- AuCuGa₂Te₄ (I4̄2m): r²SCAN volume 28.7 Å³/atom
- CaMgAg4 (F-43m): MACE-MPA-0 (machine-learned potential) lowest optical phonon at the zone centre (negative if imaginary) 38.65 cm⁻¹
- HfTiO₄ (I4₁/amd): r²SCAN bulk modulus 215 GPa; vs experiment: HfTiO4 (columbite-type (alpha-PbO2), disordered cations, Pbcn): bulk modulus = 147 GPa (ceramic, 300 K, high-pressure x-ray diffraction)
- PtIr₂Si₄ (R3̄m), at 3 GPa: rev-vdW-DF2 density of states within about 0.2 eV of the Fermi level 0.334 states/eV per atom
- Cd2Hg2ZnSe5 (R3m), -1.2% biaxial strain in the (10-10) plane: PBEsol lowest optical phonon at the zone centre (negative if imaginary) 17.94 cm⁻¹
- Ga₅Sb₃Se₃ (Pmm2), on the lattice of Al5Sb3Se3: HSE06 mean distance to the nearest neighbour 2.482 Å, mean distance from the Ga site to its 4 nearest neighbours 2.569 Å
- Ca₂PdCuAl₄ (Amm2): r²SCAN density of states within about 0.2 eV of the Fermi level 0.365 states/eV per atom
- MgGeO₃ ilmenite: HSE06+BSE refractive index at 589 nm with excitons 1.922; vs experiment: MgGeO3 (phase not stated): refractive index = 1.741 (at 589 nm, least principal value)
- LaRhIn₂ (Cmcm): HSE06 lowest optical phonon at the zone centre (negative if imaginary) 75.27 cm⁻¹
- zircon-type BiVO₄: PBEsol volume 14.2 Å³/atom; vs experiment: volume = 14.63 Å³/atom (diffraction)
- BaLaScHfO₆ (R3): r²SCAN+D3(BJ) volume 15.0 Å³/atom
- BaSr₂Ti₃O₉ (P4/mmm), on the lattice of BaSr2Hf3O9: PBEsol calculated band gap 1.54 eV
- BeZnTe₂ (P4̄m2), -1.6% uniaxial strain along [110]: PBEsol lowest optical phonon at the zone centre (negative if imaginary) 73.11 cm⁻¹, mean electronic relative permittivity 8.247, mean lattice thermal conductivity at 300 K 21.02 W/(m K), lattice thermal conductivity across the c axis at 300 K 22.07 W/(m K), lattice thermal conductivity along the c axis at 300 K 18.91 W/(m K), mean lattice thermal conductivity at 300 K with a single isotope of each element 22.84 W/(m K)
- TaTiPd₂Cu₂Al₂ (P4̄m2): MS-PBEl formation energy -0.49 eV/atom
- TiSnS₄ (P3m1), -2% biaxial strain in the (0001) plane: r²SCAN+D3(BJ) (remark: without LO-TO splitting) highest zone-center phonon frequency 396 cm-1
- MgIn₂Se₄ (I4̄2m): PBEsol volume 27.7 Å³/atom
- ZrTa₂C₂ (Immm): HSE06 formation energy -0.84 eV/atom
- Ti₃Cu (Pm3̄n): HSE06 volume 15.4 Å³/atom; vs experiment: Ti3Cu (P4/mmm): volume = 15.53 Å³/atom (diffraction)
- Ga₂Ge₂O₇ (Fd3̄m): HSE06 formation energy -1.57 eV/atom
- CsInS₂ (C2/c): PBEsol static dielectric constant 8.2
- FeCo2AlC (P4/mmm), +2% biaxial strain in the (100) plane, other dimensions held: r²SCAN lowest optical phonon at the zone centre (negative if imaginary) 86.47 cm⁻¹
- Nb₅Ge (Cmmm): TPSS density of states within about 0.2 eV of the Fermi level 0.834 states/eV per atom
- CdSnS₂ (P6₃mc): LDA (remark: without LO-TO splitting) highest zone-center phonon frequency 344 cm-1
- Ga₄PAsSb₂ (R3m): SevenNet-l3i5 (machine-learned potential) elastic constant C44 23.67 GPa, Poisson's ratio (Hill average) 0.289, Vickers hardness (empirical estimate) 3.877 GPa, longitudinal speed of sound in a polycrystal 4.123 km/s, transverse speed of sound in a polycrystal 2.247 km/s, elastic Debye temperature 253.0 K